First-principles data

compound; space group; case; measured; functional; result
LaGdO3; P3m1, #156; +2% (0001) biaxial strain; -; PBE; net magnetic moment 1.4 μB/atom
ordered W0.75Mo0.25S2; Pmm2, #25; -1% (010) biaxial strain; W0.75Mo0.25S2 (alloy, P63/mmc): optical gap = 1.9 eV (1 layer, reflectance contrast at room temperature); HSE06@PBE; theoretical smallest direct gap 1.881 eV
AsSbO4; Pnna, #52; -; AsSbO4 (P21/m): volume = 14.65 Å³/atom (diffraction); SevenNet-0 (machine-learned potential); volume 13 Å³/atom
Y2O3; P-4m2, #115; -; Y2O3 (bcc, Ia-3): density = 5.03 g/cm³; PBEsol; "density 4.896 g/cm³; mean distance to the nearest neighbour 2.250 Å; lattice constant a 3.740 Å; lattice constant c 5.475 Å; mean distance from the Y site to its 6 nearest neighbours 2.283 Å"